Computed values

Formula, Space group, Case, Method, Remark, Result, measured
hexagonal LiO, #194, "(11-20)-oriented surface, 7.9 Å film", PBEsol+D3, -, computed band gap 1.83 eV, "bulk LiO (P63/mmc): optical gap 3.0 eV (powder, 295 K, UV/Vis diffuse reflectance)"
ε-InSe, -, "2D sheet, 1 layer", DFT-LDA, doubtful: it includes the strain energy of another functional's geometry, formation energy -0.43 eV per atom, -
Ti3WCN, Imm2, "neutral C interstitial, 30-atom cell, from the pure elements", DFT-LDA, doubtful: it includes the strain energy of another functional's geometry, formation energy -1.86 eV, -
monoclinic TiGe3O8, #12, "N_O defect (site 2 of 3), 4.17% N", GGA-PBEsol, doubtful, largest spin moment on one atom 0.306 μB, -
rhombohedral RuPdSi4, #166, "neutral V_Pd defect, 24-atom cell", r2SCAN meta-GGA, -, density of states within about 0.4 eV of the Fermi level 0.336 states/eV per atom, -
trigonal Fe2Ni, #164, "Cu_Ni defect, 1 in 9", GGA-PBEsol, -, density of states within about 0.4 eV of the Fermi level 1.275 states/eV per atom; spin polarisation near the Fermi level -34.11 %; net spin moment of the cell 48.48 μB; largest spin moment on one atom 2.381 μB, -
tetragonal Ti2Nb2C3N, #139, -, DFT-LDA, -, volume 10.2 Å³ per atom, -
Bi2O3, R-3c, "(0001) surface, 6.9 Å film", GGA-PBEsol, -, ionization energy 4.05 eV, -
orthorhombic BN, #42, -, rev-vdW-DF2, -, volume 8.9 Å³ per atom, BN (F-43m): volume 5.91 Å³/atom (diffraction)
monoclinic SnPt3S3Se3Te2, #6, -, GGA-PBEsol, -, formation energy -0.35 eV per atom, -
orthorhombic FeNiB2, #38, -, PET-OMat-S (machine-learned potential), -, volume 7.9 Å³ per atom, -
monoclinic Pd2IrNiSi8, #10, -, r2SCAN meta-GGA, -, density 6.365 g/cm³; mean distance to the nearest neighbour 2.392 Å; lattice constant a 6.837 Å; lattice constant b 4.014 Å; lattice constant c 6.881 Å; β of the conventional cell 108.0 °, -
hexagonal Mg3Sc, #194, -, r2SCAN+rVV10, -, volume 22.6 Å³ per atom, -
hexagonal Mn3Pd3SiGe2, #189, -, WC, -, computed band gap 0.00 eV, -
monoclinic ordered Mg0.25Cd0.25Zn0.5O, #6, "Li_Zn defect (site 2 of 2), 1 in 8", GGA-PBE, -, lattice constant a 5.442 Å; lattice constant b 3.350 Å; lattice constant c 5.827 Å; mean distance from the doped site to its 4 nearest neighbours 2.002 Å; change in volume per atom -0.982 %, -
wurtzite HgS, -, "(10-10)-oriented surface, 14.7 Å film", PBE+rVV10L, -, ionization energy 5.60 eV, HgS (phase not stated): ionisation energy 5.9 eV (photoelectric threshold)
hexagonal AgAu, #194, -, PET-OMat-S (machine-learned potential), -, volume 17.8 Å³ per atom, -
ZrGe, Pnma, -, GGA-PBEsol, -, density of states within about 0.2 eV of the Fermi level 0.227 states/eV per atom, -
rocksalt YSe, -, -, r2SCAN meta-GGA, -, density of states within about 0.4 eV of the Fermi level 0.498 states/eV per atom, -
rhombohedral ordered In0.8Ga0.2As0.4Sb0.6, #160, -, PET-OMat-S (machine-learned potential), -, volume 32.7 Å³ per atom, -
TiSi, Cmmm, "(100) surface, 3.6 Å film", GGA-PBEsol, doubtful, density of states within about 0.2 eV of the Fermi level 0.988 states/eV per atom, -
TaW, -, "slab cut parallel to the (100) plane, about 8 Å thick, with V for the outermost Ta", GGA-PBE, -, magnetic moment 0.34 μB per atom, -
matlockite-type BaFCl, P4/nmm, "(100) surface, 4.4 Å film", DFT-LDA, -, electron affinity 2.17 eV, -
TaSe2, -, "Bi_Se defect in a sheet, 1 in 24", revPBE, doubtful, work function 5.18 eV, -